r2SCAN gives HfLaNaNbO6 (F-43m, #216) a volume of 13.2 Å³/atom.
MACE-MPA-0 (machine-learned potential) predicts that Hg4MgSeTe4 (I-4, #82) has a volume of 35.3 Å³/atom.
MACE-MPA-0 (machine-learned potential) gives GeRu4Si3 (R3, #146) (uniaxial strain ∥ [0001]: +1.5%) a volume of 13.7 Å³/atom.
As measured, Ag3Sn (Pmmn) has a volume of 18.49 Å³/atom (diffraction). LDA gives Ag3Sn (P-6m2, #187) (remark: doubtful) a volume of 18.1 Å³/atom.
PBEsol predicts that CGe2Si3 (P3m1, #156) (biaxially strained by -1.5% in the (0001) plane) has a volume of 17.0 Å³/atom.
PBEsol gives Sb2SeSn2Te4 (Cm, #8) a volume of 31.4 Å³/atom.
PBEsol predicts that Mn4NiZn5 (Cmmm, #65) (biaxially strained by +2% in the (001) plane) has a volume of 12.5 Å³/atom.
PBEsol predicts that barium indium tantalate (P4/mmm, #123) (biaxially strained by -1% in the (110) plane) has a volume of 14.0 Å³/atom.
LDA gives GeSSi2 (Cm, #8) (pressurized to 1.5 GPa) a volume of 20.0 Å³/atom.
PBEsol gives Al2NiRu (P4/mmm, #123) (biaxially strained by +0.8% in the (001) plane) a volume of 12.7 Å³/atom.
rigid-ion Morse (force field) gives MgO3Zn2 (Cm, #8) (biaxially strained by +2.4% in the (100) plane) a volume of 12.0 Å³/atom.
MACE-MPA-0 (machine-learned potential) predicts that cadmium indium selenide (I-42m, #121) (biaxially strained by -1.2% in the (001) plane) has a volume of 30.2 Å³/atom.